Within r2SCAN meta-GGA, Ca3Ir3Ge8 (C2/m) is found to have a formation energy per atom of -0.46 eV/atom.
Within r²SCAN+U, MnIn3O6 (R-3) is found to have a bulk elastic modulus of 166 GPa.
Within r²SCAN+U+rVV10, Au1 Cl5 Fe1 (P-1, no. 2) is found to have a Fe 3d PDOS at EF (states/eV/Fe atom) of 0.013, an Au 5d PDOS at EF (states/eV/Au atom) of 0.11 and a Cl 3p PDOS at EF (states/eV/Cl atom) of 0.030.
Within r2SCAN meta-GGA, Hf1 Ru1 Zn4 (F-43m, no. 216) is found to have an elastic tensor component C11 of 306 GPa, an elastic tensor component C12 of 88.5 GPa and an elastic tensor component C44 of 90.4 GPa.
Na3BiSiO4(CO3) (P21/m) was studied in r²SCAN shifted to the HSE06 gap + SOC, where its refractive index at 589 nm in a direction 21° from the a axis equals 1.81, its n (E ∥ b, λ = 589 nm) equals 1.82 and its n(589 nm) at 20° from c equals 1.85.
Fe2 Mg1 O4 (P4₁22, no. 91) was studied in r²SCAN+U shifted to the HSE06 gap, where its long-wavelength index of refraction equals 2.10, its optical permittivity ε_opt equals 4.42, its index of refraction at 589 nm equals 2.20, its Δn (long-wavelength limit) equals 0.014, its Δn at 589 nm equals 0.017 and its Abbe number equals 15. Experiment gives Fe2 Mg1 O4 (magnesioferrite, Fd-3m) a refractive index of 2.39 (at 589 nm).
Within r2SCAN meta-GGA, Ba2La2Ge4O13 (C2/c) is found to have a modulus of the lanthanum nuclear quadrupole coupling e²Qq/h of 30.5 MHz and a max. NQR freq. (La) of 5.95 MHz.
Nb3 Ru1 Ti2 (P6₃/mmc, no. 194) was studied in r2SCAN meta-GGA, where its reflectance at 450 nm equals 54 %, its reflectance at 550 nm equals 56 %, its reflectance at 633 nm equals 62 % and its reflectance at 650 nm equals 63 %.
Au1 O9 V3 (C2/c, no. 15) was studied in r2SCAN meta-GGA, where its mean Bader effective charge QB of Au equals 1.44 e, its mean Bader effective charge QB of V equals 2.28 e and its mean Bader effective charge QB of O equals -0.92 e.
Zn2AsBr (I-42d) was studied in r²SCAN+rVV10, where its mean Bader effective charge QB of Zn equals 0.68 e, its mean Bader effective charge QB of As equals -0.77 e and its mean Bader effective charge QB of Br equals -0.60 e.
Within r2SCAN meta-GGA, Mg2 Ni3 Rh1 (P6₃/mmc, no. 194) is found to have a formation energy per atom of -0.24 eV/atom.
Within r2SCAN meta-GGA, Ni1 Rh2 Ta1 (P4/mmm, no. 123) is found to have a DOS at the Fermi level of 0.38 per eV per atom.
Within r²SCAN+U, Cu5 Fe1 O8 (F-43m, no. 216) is found to have a volume magnetization μ0M of 0.25 T.
Within GW (G0W0 from r²SCAN), vacancy-ordered double perovskite Cs₂PtCl₆ (Fm-3m, no. 225) is found to have a calculated energy gap of 4.48 eV. As measured, it has an optical gap of 2.16 eV (powder).
Within r2SCAN meta-GGA, Al1 Ir1 Pd1 Zn1 (P4mm, no. 99) is found to have a modulus of the zinc nuclear quadrupole coupling e²Qq/h of 1.60 MHz, a max. NQR freq. (Zn) of 0.481 MHz, a principal EFG component Vzz at the Al site of 0.31 ×10²¹ V/m², an electric field gradient asymmetry η at the aluminum nucleus of 0.00, a modulus of the aluminum nuclear quadrupole coupling e²Qq/h of 1.09 MHz and a max. NQR freq. (Al) of 0.327 MHz.
Within r2SCAN meta-GGA, Ag3 Ba6 Pd1 (P2₁/c, no. 14) is found to have a shortest Ba–Pd bond length of 3.12 Å and a shortest Ba–Ag bond length of 3.28 Å.